TlBa2PCl2 [P-6m2, no. 187], -2.25% uniaxial deformation along [1-100] by DFT (LDA) -> lowest optical phonon at the zone centre (negative if imaginary) 31.38 cm⁻¹
InAu2Sc3 [P4/mmm, no. 123] by r2SCAN-L -> density of states within about 0.2 eV of the Fermi level 0.755 states/eV per atom
Ni8Zr [I4/mmm, no. 139], spins antiparallel between neighbouring (001) planes by TASK -> density of states within about 0.4 eV of the Fermi level 1.430 states/eV per atom, largest spin moment on one atom 0.049 μB
Cd3Hg2S4Te [R3m, no. 160], +0.75% isotropic strain within the (10-10) plane by DFT (r2SCAN) -> strain normal to the (10-10) plane -0.914 %
HgZnSSe [P3m1, no. 156], -3% isotropic strain within the (10-10) plane by Stillinger-Weber (force field) (remark: without LO-TO splitting) -> highest zone-center phonon 421 cm⁻¹
Ta2Ir2Al [P4/mbm] by r2SCAN+rVV10 -> density of states within about 0.2 eV of the Fermi level 0.470 states/eV per atom
Au5CoCu4Bi2 [Cm], on the lattice of Ni5CoCu4Bi2 by DFT-PBEsol -> magnetic moment 0.06 μB per atom
MgGa2SnN4 [Pmm2], -2.4% uniaxial strain along [010] by DFT (r2SCAN) -> volume 12.5 Å³ per atom
ZnIr2Fe [P4/mmm, no. 123], +2% isotropic strain within the (001) plane by DFT-PBEsol -> lattice constant a 2.770 Å, lattice constant c 6.928 Å, density 15.80 g/cm³, mean distance to the nearest neighbour 2.586 Å, shortest distance from Zn to its first shell of neighbours 2.674 Å, longest distance from Zn to its first shell of neighbours 2.770 Å
Li3AsO4 [P-43n] by PBE0-1/3 -> calculated smallest direct gap 7.639 eV, median energy of the optical transitions 14.03 eV
CO2 [Pa-3], at 3 GPa by TASK -> calculated band gap 9.41 eV
KNaNb2O6 [Amm2] by MS0 -> formation energy -2.71 eV per atom
NiSrBaSbO6 [F-43m, no. 216], +2% isotropic strain within the (001) plane by DFT-PBEsol (remark: doubtful: the average over energy may be far from the value at the Fermi level itself, and can even change the other way) -> density of states within about 0.2 eV of the Fermi level 0.235 states/eV per atom
CuH2OCl [Pmma] by RPA@r2SCAN (remark: doubtful: it includes the strain energy of another functional's geometry) -> formation energy -0.76 eV per atom
ordered HgSe0.8Te0.2 [R3m, no. 160], -3% isotropic strain within the (0001) plane by DFT (r2SCAN) -> strain normal to the (0001) plane 2.789 %
Al5InAs4Sb2 [P3m1, no. 156] by DFT (r2SCAN) -> shear modulus (Hill average) 34.84 GPa, Young's modulus (Hill average) 88.42 GPa, elastic constant C11 112.5 GPa, elastic constant C12 42.07 GPa, elastic constant C13 31.78 GPa, elastic constant C33 138.8 GPa
AgAu8 [I4/mmm, no. 139], -1% uniaxial deformation along [110] by DFT (r2SCAN) -> volume 17.6 Å³ per atom
BiSrO3 [P21/c, no. 14], -1.5% isotropic strain within the (010) plane by mBJ -> onset of strong absorption (10 per μm) 1.587 eV, reflectance at 589 nm 19.25 %, refractive index at 589 nm 1.234, extinction coefficient at 589 nm 1.059, refractive index at 193 nm 2.063, extinction coefficient at 193 nm 0.724
XeC2O4F2 [C2/m, no. 12] by DD-RSH-CAM -> calculated smallest direct gap 8.200 eV
B2 AuTi, pressurized to 2.5 GPa by r2SCAN+SOC -> density of states within about 0.2 eV of the Fermi level 0.793 states/eV per atom, largest spin moment on one atom 0.805 μB, largest orbital moment on one atom, in size 0.027 μB; vs experiment: AuTi (orthorhombic Pmma) at ambient pressure: ordered moment 0.15 μB (for Ti, neutron diffraction)
PtPd2CoTe6 [R-3, no. 148], pressurized to 1.5 GPa by PBEsol+DMFT -> calculated band gap 0.00 eV
SnCa2I6 [R-3m, no. 166] by rev-vdW-DF2 -> formation energy -1.59 eV per atom
Zn3Hg2S4Te [Imm2], -1.6% biaxial strain in the (001) plane by optB88-vdW -> density of states within about 0.2 eV of the Fermi level 0.032 states/eV per atom
Ni4MoV [Pmmn, no. 59] by vdW-DF-cx (remark: doubtful: it includes the strain energy of another functional's geometry) -> formation energy -0.19 eV per atom
SrTa2O6 [P4/mmm], +1% biaxial strain in the (001) plane by DFT (r2SCAN) (remark: doubtful) -> electron effective mass 0.44 electron masses
Fe4RuZr5 [P4/mmm, no. 123], keeping the Ti5RuFe4 lattice by MGGAC -> density of states within about 0.2 eV of the Fermi level 0.281 states/eV per atom
Au2Rh6Ta [Immm, no. 71] by PET-MAD-S 1.6 (machine-learned potential) -> lowest optical phonon at the zone centre (negative if imaginary) 84.29 cm⁻¹
SnGaPt2Mg4 [P-6m2, no. 187], +0.5% uniaxial deformation along [1-100] by SevenNet-0 (machine-learned potential) -> volume 19.0 Å³ per atom
Y3SbO6 [R-3, no. 148] by vdW-DF2 -> formation energy -3.30 eV per atom
ZrTaSTe3 [P3m1, no. 156] by rev-vdW-DF2 -> density of states within about 0.2 eV of the Fermi level 0.657 states/eV per atom, shear modulus (Hill average) 22.07 GPa, Young's modulus (Hill average) 54.62 GPa, elastic constant C11 94.40 GPa, elastic constant C12 24.17 GPa, elastic constant C13 14.62 GPa
RuNbLiSi [F-43m, no. 216] by PET-OMat-S+D3(BJ) (machine-learned potential) -> longitudinal speed of sound in a polycrystal 6.802 km/s, transverse speed of sound in a polycrystal 3.812 km/s, elastic Debye temperature 532.5 K
Al12Mn [Im-3, no. 204], +0.75% isotropic strain within the (001) plane by DFT (r2SCAN) -> volume 15.8 Å³ per atom